First-principles data

| Crystal | Symmetry | Case | Theory | Remark | Result | observed |
|---|---|---|---|---|---|---|
| V4Ir7Ge6 | Im-3m, cubic | - | PBE | - | magnetization M 0.45 Bohr magnetons per atom | - |
| rhombohedral perovskite AlLaO3 | - | - | PBEsol | - | m_e* 0.79 m₀ | - |
| cubic MgPb2TeO6 | - | -0.5% (001) biaxial strain | CHGNet 0.3.0 (machine-learned potential) | - | cell volume per atom 13.1 Å³ per atom | unstrained MgPb2TeO6 (Fm-3m): volume = 12.79 Å³/atom (diffraction) |
| wurtzite InAs | P63mc | - | PBEsol+D3(BJ) | - | cell volume per atom 27.8 Å³ per atom | InAs (F-43m): volume = 27.79 Å³/atom (diffraction) |
| Be3CS | P3m1, trigonal | -1.2% (0001) biaxial strain | GW (G0W0@PBE) | - | theoretical bandgap 2.14 eV | - |
| In2PSb | P3m1 | - | optB88-vdW | without LO-TO splitting | top zone-centre optical mode 280 1/cm | - |
| Ge5Si3 | P3m1, trigonal | -1.6% uniaxial deformation along [11-20] | Tersoff (force field) | - | cell volume per atom 21.4 Å³ per atom | - |
| KCdSb | P4/nmm, tetragonal | -0.75% uniaxial deformation along [110] | r²SCAN+SOC | - | energy relative to the unstrained structure 0.218 meV per atom; uniaxial stress (tension positive) -0.294 GPa | - |
| HfTa3Si4 | Pmmm | - | PBEsol | - | density ρ 10.98 g/cm3; mean nearest-neighbour (NN) spacing 2.598 Å; unit cell dimension a 3.599 Å; cell parameter along the b axis 4.647 Å; unit-cell parameter c 7.538 Å; average nearest-neighbor distance at the 12-coordinate Ta site 2.842 Å | - |
| CoCu3 | R-3m, rhombohedral | - | LDA | - | E_f 0.08 eV per atom | - |
| Ca2Ag3Ga3 | Pm, monoclinic | -3% (010) biaxial strain | PET-OMat-S (machine-learned potential) | - | cell volume per atom 20.9 Å³ per atom | - |
| NaCr4Mn3O12 | Im-3, cubic | - | PBE+U | - | unit cell dimension a 7.431 Å | - |